Calculated properties

Na<sub>2</sub>TiWO<sub>4</sub> [Pmma]
functional: DFT-r2SCAN
V/N: 10.2 Å^3/atom

LiLuI<sub>4</sub> [P2/c]
functional: r2SCAN+rVV10
V/N: 35.7 Å^3/atom

silver indium diselenide (AgInSe<sub>2</sub>) [R-3m]
functional: DFT-PBE
V/N: 23.1 Å^3/atom
experiment: AgInSe2 (I-42d): volume 27.27 Å³/atom (diffraction)

LiTiOF<sub>3</sub> [Cc]
functional: DFT-r2SCAN
V/N: 11.4 Å^3/atom

CaEu4N3 [R-3m]
functional: DFT-r2SCAN
V/N: 22.1 Å^3/atom

RbInO2 [R-3m]
functional: DFT-HSE06
V/N: 15.5 Å^3/atom

Na2PdSe2 [Immm]
functional: r2SCAN+rVV10
V/N: 21.8 Å^3/atom

Mn<sub>6</sub>Co<sub>6</sub>BP<sub>5</sub> [Pm]
functional: DFT-r2SCAN
V/N: 11.0 Å^3/atom

Cs<sub>2</sub>RbCaCl<sub>5</sub> [Pmc2<sub>1</sub>]
functional: r2SCAN+rVV10
V/N: 36.4 Å^3/atom

NaEuOs4P4 [Cmmm]
functional: DFT-r2SCAN
V/N: 16.6 Å^3/atom

MgNiGa<sub>2</sub> [Cmcm]
functional: DFT-PBE
V/N: 15.8 Å^3/atom

KBiF4 [P21/m]
functional: DFT-r2SCAN
V/N: 15.2 Å^3/atom

Zr2Ir2In [P4/mbm]
functional: DFT-r2SCAN
V/N: 19.0 Å^3/atom

Hf<sub>5</sub>Rh<sub>2</sub>In<sub>4</sub> [Pbam]
functional: DFT-r2SCAN
V/N: 20.1 Å^3/atom
experiment: volume 19.88 Å³/atom (diffraction)

Na4CaMo2S6 [C2]
functional: DFT-r2SCAN
V/N: 22.3 Å^3/atom

Li<sub>2</sub>TaNbO<sub>4</sub> [P-6m2]
functional: DFT-r2SCAN
V/N: 9.7 Å^3/atom

CsAgH<sub>2</sub> [Immm]
functional: DFT-r2SCAN
V/N: 22.8 Å^3/atom

GaTeI [P2<sub>1</sub>/c]
functional: DFT-PBE
V/N: 40.5 Å^3/atom

CeMgF<sub>6</sub> [Fm-3m]
functional: DFT-r2SCAN
V/N: 17.8 Å^3/atom

BaSmCuS<sub>3</sub> [Cmcm]
functional: DFT-r2SCAN
V/N: 23.9 Å^3/atom

MnFeCoAs [I4<sub>1</sub>/amd]
functional: DFT-r2SCAN
V/N: 13.7 Å^3/atom

GeSiH<sub>2</sub>Cl<sub>6</sub> [P3]
functional: r2SCAN+rVV10
V/N: 25.1 Å^3/atom

Tl2SnAs2O6 [P-3m1]
functional: r2SCAN+rVV10
V/N: 16.6 Å^3/atom

CoHBO3 [Cc]
functional: DFT-r2SCAN
V/N: 8.5 Å^3/atom